First-principles data

Crystal & Symmetry & Case & Functional & Remark & Computed least direct gap [eV] & lab value \\
\hline
NiSO$_{4}$ (nickel sulfate) & Cmcm, No. 63 & - & HSE06+D3 & D3 may have made this false & 5.30 & - \\
K$_{3}$NaSn$_{3}$Se$_{8}$ & P4/nbm, No. 125 & at the r2SCAN+rVV10 geometry & HSE06 with spin-orbit coupling & - & 2.29 & - \\
hexagonal perovskite Ba$_{5}$Ta$_{4}$O$_{15}$ & - & at the r2SCAN geometry & G0W0@HSE06 & - & 5.40 & - \\
KAg$_{2}$SbS$_{4}$ & I$\bar{4}$2m, No. 121 & - & r²SCANh & - & 2.28 & - \\
chalcopyrite silver gallium selenide & - & - & r²SCAN0 & - & 2.41 & band gap = 1.8 eV (chalcopyrite, 298 K) \\
Ag$_{4}$V$_{2}$O$_{7}$ (silver pyrovanadate) & Pbca, No. 61 & at the r2SCAN geometry & r²SCANh & - & 2.48 & - \\
diamond-cubic germanium & Fd$\bar{3}$m, No. 227 & - & LAK & - & 0.18 & - \\
Ag2Nb(S2)(P2S6) & Pnma & - & r²SCANh & - & 2.63 & - \\
Ag3PO4 & P-43n & - & r²SCANh & - & 1.60 & - \\
TeCl$_{4}$ (tellurium tetrachloride) & C2/c, No. 15 & - & HSEsol & - & 4.07 & - \\
IrSe$_{2}$ (iridium diselenide) & Pnma, No. 62 & at the r2SCAN geometry & G0W0@HSE06 & - & 1.00 & - \\
BaAl$_{4}$Se$_{7}$ & Pc, No. 7 & at the r2SCAN+rVV10 geometry & r²SCANh & - & 3.48 & - \\
Rb$_{2}$Cu$_{2}$TiS$_{4}$ & P4$_{2}$/mcm, No. 132 & - & B3LYP & - & 3.37 & - \\
cobalt triantimonide skutterudite & - & at the r2SCAN geometry & CAM-B3LYP & - & 2.81 & band gap = 0.03 eV (skutterudite, ultraviolet photoemission spectroscopy) \\
YAG (Y3Al5O12) & Ia-3d & on the r2SCAN structure & G0W0@HSE06 & - & 7.83 & band gap = 8.0 eV \\
WCl$_{4}$ (tungsten tetrachloride) & C2/m, No. 12 & - & r²SCAN+D4 & - & 0.50 & - \\
CsCu2I3 & Cmcm & on the r2SCAN+rVV10 structure & PBE0 & - & 3.92 & - \\
Sr3Cu2Sc2O5S2 & I4/mmm & - & HSE06+D3 & - & 3.40 & band gap = 3.14 eV (undoped) \\
InSb2S4Cl & C2/m & - & PBE+D3 & - & 1.53 & band gap = 1.8 eV (UV-vis diffuse reflectance) \\
Ca5(BO3)3F & Cm & - & PBE0 & - & 6.73 & - \\
Hg$_{7}$InS$_{6}$Cl$_{5}$ & P$\bar{1}$, No. 2 & - & HSEsol & - & 2.56 & - \\
olivine-type beryllium aluminate & - & at the r2SCAN geometry & G0W0@PBE & - & 9.54 & band gap = 9.0 eV (chrysoberyl, single crystal) \\
Na$_{2}$CdGe$_{2}$S$_{6}$ & Cc, No. 9 & at the r2SCAN geometry & G0W0@PBE & - & 3.77 & - \\
Sr2CdGe2OS6 & P-421m & on the r2SCAN structure & evGW0 & - & 4.63 & band gap = 3.62 eV (optical) \\